Calculated properties

InAl₂P₃ (P3m1, #156), under uniaxial strain of -1% in the [1-100] direction; LDA; atomic volume: 22 Å3/atom
PtNiGeSi (Pmn2₁, #31); LDA; atomic volume: 14 Å3/atom
low quartz (silica), at 20 GPa; PBE; atomic volume: 10 Å3/atom; vs observed: SiO2 (P3221) at ambient pressure: volume = 12.57 Å³/atom (diffraction)
Y2Sc3N5 (R-3m), -4.5% biaxial strain in the (0001) plane; vdW-DF-C09; atomic volume: 12 Å3/atom
CuInC₂O₆ (R-3, #148), at 3 GPa; PBE+U; atomic volume: 11 Å3/atom
Ti2TaNbCo8 (R3m); MACE-MPA-0 (machine-learned potential); atomic volume: 13 Å3/atom
LaCuSTe (P21/c), -1.5% biaxial strain in the (010) plane; CHGNet 0.3.0 (machine-learned potential); atomic volume: 24 Å3/atom; vs observed: unstrained LaCuSTe (P21/c): volume = 23.46 Å³/atom (153 K, diffraction)
Ti2O3 (R-3m); LDA (remark: doubtful: it relaxed to a cell whose proportions differ from the given one's by over 8%); atomic volume: 21 Å3/atom; vs observed: Ti2O3 (R-3c): volume = 10.44 Å³/atom (diffraction)
FeSi-type ruthenium monosilicide (P2₁3, #198), (001) biaxial strain, ε = -1.5%; PBE; atomic volume: 13 Å3/atom
Pb5C4Ge (R3m); PW91; atomic volume: 22 Å3/atom
antiferrodistortive strontium titanate, under uniaxial strain of +1% in the [001] direction; rigid-ion Morse (force field) (remark: doubtful); atomic volume: 12 Å3/atom; vs observed: unstrained SrTiO3 (I4/mcm): volume = 11.84 Å³/atom (diffraction)
SnSe₂O₆ (Pa-3, #205); LDA; atomic volume: 15 Å3/atom
Cs2PbSnBr6 (P4/mmm), -2.4% biaxial strain in the (110) plane; PET-OMat-S (machine-learned potential); atomic volume: 41 Å3/atom
T2-V₅B₂Si, (100) biaxial strain, ε = +0.8%; PBEsol; atomic volume: 11 Å3/atom; vs observed: unstrained V5B2Si (I4/mcm): volume = 11.38 Å³/atom (diffraction)
TaNbO4 (Cmmm), at 6 GPa; SevenNet-l3i5 (machine-learned potential); atomic volume: 12 Å3/atom
RuCoAl (Cmcm, #63), (001) biaxial strain, ε = +2%; PBEsol; atomic volume: 13 Å3/atom
Zr₅C₂N₃ (R-3m, #166); PET-MAD-S 1.6 (machine-learned potential); atomic volume: 13 Å3/atom
LaCuOSe (lanthanum copper oxyselenide) (P4/nmm, #129), (001) biaxial strain, ε = +1%; PET-OMAD-S (machine-learned potential); atomic volume: 18 Å3/atom; vs observed: unstrained LaCuOSe (P4/nmm): volume = 18.19 Å³/atom (diffraction)
TiWAl₄ (Amm2, #38), under uniaxial strain of +2% in the [001] direction; EAM (force field); atomic volume: 17 Å3/atom
Ti₄PtSi₃ (Pm, #6); MACE-MPA-0 (machine-learned potential); atomic volume: 15 Å3/atom
Al₃As₂Sb (P3m1, #156), (11-20) biaxial strain, ε = -1.5%; PBEsol; atomic volume: 25 Å3/atom
Hf2CN (P4/mmm), -1.6% biaxial strain in the (001) plane; PET-MAD-S 1.6 (machine-learned potential); atomic volume: 12 Å3/atom
fluorite-type CoSi2 (Fm-3m), -2% biaxial strain in the (001) plane; PBEsol; atomic volume: 12 Å3/atom; vs observed: unstrained CoSi2 (Fm-3m): volume = 12.87 Å³/atom (diffraction)
Zr₂TiVSi₄ (Pmm2, #25); PBEsol; atomic volume: 16 Å3/atom